DFT results

monoclinic Sr$_{4}$Se$_{3}$S [P2/c, monoclinic]; r²SCAN+rVV10; C11: 88.8 GPa; C12: 24.1 GPa; C13: 32.5 GPa; C22: 88.8 GPa; C23: 32.6 GPa; C33: 80.3 GPa
monoclinic intermetallic BaRhPdBi$_{2}$ [P2$_{1}$/m, monoclinic]; r²SCAN+rVV10; average Bader volume per Ba atom: 26.2 Å3; average Bader volume per Rh atom: 23.3 Å3; average Bader volume per Pd atom: 22.4 Å3; average Bader volume per Bi atom: 27.2 Å3
orthorhombic RbZr$_{2}$Se$_{6}$ (rubidium zirconium selenide) [Immm, orthorhombic]; r²SCAN+rVV10; lightness in the CIE L*a*b* color space: 66; colour parameter a*: 1; yellowness (b*): 13; C*: 13
tetragonal intermetallic ScPt$_{2}$Zn [I4/mmm, tetragonal]; r²SCAN; Sc 3d contribution to N(E$_{F}$) in states per eV per Sc atom: 0.46; Pt 5d contribution to N(E$_{F}$) in states per eV per Pt atom: 0.084; Zn 3d contribution to N(E$_{F}$) in states per eV per Zn atom: 0.007
CaCu4Ga6 [P-6m2]; r²SCAN; average Bader volume per Ca atom: 14.1 Å3; average Bader volume per Cu atom: 14.9 Å3; average Bader volume per Ga atom: 16.5 Å3
orthorhombic K$_{8}$Bi$_{2}$Te (potassium bismuth telluride) [Immm, orthorhombic]; r²SCAN shifted to the HSE06 gap + SOC; long-wavelength refractive index: 2.64; clamped-ion dielectric permittivity ε(∞): 6.96; index of refraction at 589 nm: 2.74; birefringence in the long-wavelength limit: 0.024; birefringence at 589 nm: 0.301; direct absorption onset at α = 1 μm⁻¹: 0.66 eV
hexagonal NbHfCAs [P$\bar{6}$m2, hexagonal]; r²SCAN; average Bader volume per Hf atom: 12.2 Å3; average Bader volume per Nb atom: 13.0 Å3; average Bader volume per C atom: 13.4 Å3; average Bader volume per As atom: 21.4 Å3
tetragonal intermetallic Mg$_{2}$VNi$_{9}$ [P4/mmm, tetragonal]; r²SCAN; V/N: 11.4 Å^3/atom
CuBSeS [I212121]; r²SCAN; hole effective mass along the c axis: 0.82 mₑ; effective mass of holes in the a direction: 0.85 mₑ; hole effective mass along [010]: 0.97 mₑ
tetragonal intermetallic BaMg$_{2}$PtIn [I4mm, tetragonal]; r²SCAN (remark: metallic, and in good metals electrons carry most of the heat); B/G: 3.12; P-wave velocity V$_{P}$: 3.27 km/s; shear sound velocity: 1.55 km/s; mean acoustic wave velocity: 1.74 km/s; Debye temperature: 175 K; minimal lattice thermal conductivity (k$_{min}$): 0.40 W/mK
Tl3Y2USe6 [C2/m]; r²SCAN+rVV10; conduction-band effective mass: 0.96 mₑ
rhombohedral tetraboron carbide; r²SCAN; B/G: 1.24; P-wave velocity V$_{P}$: 14.0 km/s; shear sound velocity: 8.71 km/s; mean acoustic wave velocity: 9.59 km/s; Debye temperature: 1468 K; minimal lattice thermal conductivity (k$_{min}$): 4.6 W/mK; vs experiment: longitudinal speed of sound = 13.78 km/s (ceramic, hot pressed, 0.8% voids), transverse speed of sound = 8.84 km/s (ceramic, 298 K, ultrasonic), Debye temperature = 1480 K (polycrystal, from elastic constants, ultrasonic pulse-echo overlap)
hexagonal YAl$_{3}$ (yttrium trialuminide) [P6$_{3}$/mmc, hexagonal]; r²SCAN; ΔE$_{f}$: -0.45 eV atom⁻¹
trigonal CsNaPtF$_{6}$ (cesium sodium platinum fluoride) [P312, trigonal]; r²SCAN; V/N: 20.1 Å^3/atom
rhombohedral Ba$_{2}$TeS [R$\bar{3}$m, rhombohedral]; r²SCAN+rVV10; E_above_hull: 31 meV per atom; cohesive energy: 4.76 eV atom⁻¹; D$_{calc}$: 4.80 g/cc; DFT+SOC formation energy: -2.247 eV atom⁻¹
Ti3BiTe [P21/m]; r²SCAN; ΔE$_{f}$: -0.46 eV atom⁻¹
monoclinic C$_{4}$H$_{12}$AlN [P2$_{1}$/c, monoclinic]; r²SCAN+rVV10; nearest-neighbour H–C distance: 1.09 Å; nearest-neighbour N–C distance: 1.49 Å; nearest-neighbour H–Al distance: 1.59 Å
rhombohedral La$_{2}$SF$_{4}$ [R$\bar{3}$m, rhombohedral]; r²SCAN; C11: 193 GPa; C12: 103 GPa; C13: 47.8 GPa; C33: 168 GPa; C44: 35.7 GPa; C14: 5.0 GPa
orthorhombic intermetallic CeRh$_{2}$Sn [Amm2, orthorhombic]; r²SCAN; density of states at the Fermi energy including spin-orbit interaction: 0.37 per eV per atom
Ti4Co2In5 [P2/m]; r²SCAN; largest magnetic moment from the spin density integrated over an atomic sphere: 0.99 μB
orthorhombic intermetallic V$_{2}$Ni$_{3}$Ga [Cmmm, orthorhombic]; r²SCAN; ρλ product along the least favorable axis: 20.6 ×10⁻¹⁶ Ω m²; current spin polarisation P: -12 %
trigonal ZnS (zinc(II) sulfide) [P3m1, trigonal]; r²SCAN shifted to the HSE06 gap; direct absorption onset at α = 1 μm⁻¹: 3.41 eV; theoretical E$_{onset}$ − E$_{g}$: 0.03 eV; direct absorption onset at α = 10 μm⁻¹: 4.57 eV; direct absorption coefficient at 589 nm: 0.00 per μm; theoretical maximum power conversion efficiency of a 0.5 μm thick solar cell from direct absorption: 1.6 %
tetragonal EuBi$_{3}$V$_{4}$O$_{16}$ (europium bismuth vanadium oxide) [P$\bar{4}$m2, tetragonal]; r²SCAN; E$_{VBM}$ − E$_{VBM}$(opposite spin): 0.06 eV; E$_{CBM}$(opposite spin) − E$_{CBM}$: 2.79 eV
WNCl3 [P-1]; HSE06; theoretical E$_{g}$^dir: 2.83 eV; theoretical SOC-corrected band gap: 2.76 eV; theoretical direct gap E$_{g}$,dir with spin-orbit coupling included: 2.81 eV